DFT results

Compound & Space group & Case & Functional & Remark & Result & observed \\
\hline
Sn5C7Si4 & P3m1 & - & LDA & - & formation energy 0.9 eV/atom & - \\
In₆SbBi & No. 187 & - & PBEsol & doubtful: it includes the strain energy of another functional's geometry & formation energy 0.1 eV/atom & - \\
NbCoAl₂ & No. 123 & ↑↓↑↓ spin stacking of (100) planes & PBEsol & - & volume 14 Å³/atom & - \\
Zn₃SeTe₂ & No. 156 & - & AM05 & - & bulk modulus 51 GPa & - \\
ordered ZrGe₀.₅Si₀.₅O₄ & No. 156 & - & rigid-ion Morse (force field) & - & volume 25 Å³/atom & - \\
ZrNbO4 & P-4m2 & +0.75% biaxial strain in the (001) plane & PET-MAD-S 1.6 (machine-learned potential) & - & volume 11 Å³/atom & - \\
Hf₂PtNiSi₄ & No. 6 & - & PBEsol & - & density of states within about 0.2 eV of the Fermi level 0.332 states/eV per atom & - \\
CdPtH6 & R-3m & - & PBE+D3(BJ) & - & mean electron effective mass 0.33 m_e & - \\
alumina & No. 160 & - & PBEsol & - & volume 9 Å³/atom & Al2O3 (R-3c): volume = 8.53 Å³/atom (diffraction) \\
ordered MgSe₀.₂₅Te₀.₇₅ & No. 115 & +0.75% equibiaxial strain in (100) & PBEsol & without LO-TO splitting & highest zone-center phonon frequency 289 cm-1 & - \\
CrRu4NbN6 & P-3m1 & - & PET-OMat-S (machine-learned potential) & - & shear modulus (Hill average) 70.87 GPa; Young's modulus (Hill average) 196.0 GPa; elastic constant C11 444.6 GPa; elastic constant C12 305.4 GPa; elastic constant C13 176.2 GPa; elastic constant C33 361.4 GPa & - \\
Rb₂Cr₂Al₂O₇ & No. 164 & - & PBE+U & - & largest spin moment on one atom 2.910 μB & - \\